Crystal & Space group & Case & Functional & Remark & Result & measured \\
\hline
B1 calcium monoselenide (110) surface & - & d$_{slab}$ = 6.3 Å & revTPSS & - & conduction band minimum below the vacuum level 2.56 eV & CaSe (Fm-3m): electron affinity 2.32 eV (temperature dependence of conductivity and thermionic emission) \\
monoclinic ZnMg$_{3}$O$_{4}$ (010) surface & C2/m, No. 12 & d$_{slab}$ = 4.5 Å & MACE-MPA-0 (machine-learned potential) & - & surface formation energy 1.93 J/m2 & - \\
rhombohedral Cd$_{5}$S$_{3}$Se$_{2}$ (11$\bar{2}$0) surface & R3m, No. 160 & d$_{slab}$ = 8.5 Å & PBE+D3(BJ) & - & conduction band minimum below the vacuum level 4.09 eV & - \\
trigonal TiHf$_{5}$N$_{6}$ & P$\bar{3}$m1, No. 164 & - & r2SCAN & - & electronic density of states near the Fermi level (within about 0.4 eV) 0.308 states/eV per atom; Hill shear modulus 172.1 GPa; modulus of elasticity (Hill average) 427.9 GPa; elastic stiffness coefficient c$_{11}$ 492.6 GPa; elastic stiffness coefficient c$_{12}$ 150.6 GPa; elastic stiffness coefficient c$_{13}$ 189.7 GPa & - \\
Ga2AlPAs2 & P3m1 & Si substituting for Ga (next to 4 As), 25% Si & B3LYP & doubtful & net μ$_{spin}$ per cell 0.375 Bohr magnetons; largest local magnetic moment (spin contribution) 0.087 Bohr magnetons & - \\
scheelite-type LuVO4 & I41/a & (001) surface, 5.5 Å film & MACE-MPA-0+D3(BJ) (machine-learned potential) & - & surface formation energy 1.00 J/m2 & - \\
monoclinic Mo$_{3}$S$_{4}$SeTe & Cm, No. 8 & two-dimensional structure, 2-layer stack & r²SCAN+D3(BJ) & - & average electron effective mass 0.52 m_0 & - \\
monoclinic MoWTe$_{4}$ & P2$_{1}$/m, No. 11 & neutral v$_{Te}$ (site 4 of 4), 24-atom simulation cell & r²SCAN+D3(BJ) & - & electronic density of states near the Fermi level (within about 0.4 eV) 0.313 states/eV per atom & - \\
LiMgAs & P4/nmm & (100) surface, 11.8 Å film & HSE06 & - & VBM depth below vacuum 3.81 eV & - \\
hexagonal Si$_{3}$As$_{3}$N (0001) surface & P6$_{3}$/m, No. 176 & d$_{slab}$ = 3.8 Å & r2SCAN & - & calculated E$_{gap}$ 2.43 eV & - \\
Fe2CoPt3Ni2 & Fmm2 & - & PET-OMat-S (machine-learned potential) & - & average volume per atom 13.1 A^3/atom & - \\
monoclinic Mg$_{3}$Pb$_{2}$SnSe$_{6}$ & C2/m, No. 12 & - & PBEsol & doubtful: it includes the strain energy of another functional's geometry & ΔH$_{f}$ -0.82 eV per atom & - \\
chalcopyrite copper gallium selenide & - & - & HSE06 & - & calculated lowest direct band-gap energy E$_{dir}$ 1.351 eV & band gap 1.73 eV (chalcopyrite, low temperature) \\
WTaTe4 & P-6m2 & V substituting for Ta, 1 in 4 & rev-vdW-DF2 & - & unit cell dimension a 3.594 Å; length of lattice vector c 13.98 Å; ⟨d$_{NN}$⟩ (dopant site, 6-fold coordination) 2.750 Å; per-atom volume change ΔV/V$_{0}$ -0.514 % & - \\
tetragonal Al$_{2}$CuNi & P4/mmm, No. 123 & - & LDA & - & lowest zone-center optical phonon frequency (negative if imaginary) 156.0 1/cm & - \\
MoSeS & C2/m & sheet, 2 layers & r²SCAN+D3(BJ) & - & average nearest-neighbor distance ⟨d$_{NN}$⟩ 2.441 Å; vertical height h between the lowest and highest atoms 9.856 Å; average layer spacing d$_{avg}$ 6.437 Å & - \\
tetragonal Zr$_{2}$SrBaO$_{6}$ & I$\bar{4}$2m, No. 121 & N$_{O}$ (site 1 of 2), doped with 16.7% nitrogen & PBEsol & - & net μ$_{spin}$ per cell 1 Bohr magnetons; largest local magnetic moment (spin contribution) 0.624 Bohr magnetons & - \\
tetragonal PdPtSi & I$\bar{4}$m2, No. 119 & neutral Si$_{Pd}$, 24-atom simulation cell, with respect to the elemental phases & AM05 & doubtful: it includes the strain energy of another functional's geometry & formation energy 1.81 eV & - \\
orthorhombic Al$_{6}$NiCoRu$_{4}$ (010) surface & Cmmm, No. 65 & d$_{slab}$ = 18.5 Å & PBEsol & - & surface formation energy 2.47 J/m2 & - \\
HgZnSeTe & P3m1 & (11-20) surface, 4.3 Å film & PBEsol & - & VBM depth below vacuum 5.64 eV & - \\
trigonal Al$_{2}$InN$_{2}$P & P3m1, No. 156 & Ge$_{N}$ (next to 1 Al), 1 out of 8 & r2SCAN & - & unit cell dimension a 3.516 Å; length of lattice vector c 8.984 Å; mean separation between the doped site and its nearest neighbour (NN) 2.319 Å; per-atom volume change ΔV/V$_{0}$ 5.248 % & - \\
α-AgGaO2 & R-3m & (11-20) surface, 7.5 Å film & PBEsol & - & surface formation energy 1.07 J/m2 & - \\
ScAlN2 & R-3m & - & PBE & - & calculated E$_{gap}$ 0.77 eV & - \\
monoclinic Al$_{5}$GaTi$_{6}$ & C2/m, No. 12 & neutral Ga$_{Al}$ (site 1 of 3), 36-atom simulation cell, with respect to the elemental phases & MACE-MPA-0 (machine-learned potential) & - & formation energy -0.14 eV & - \\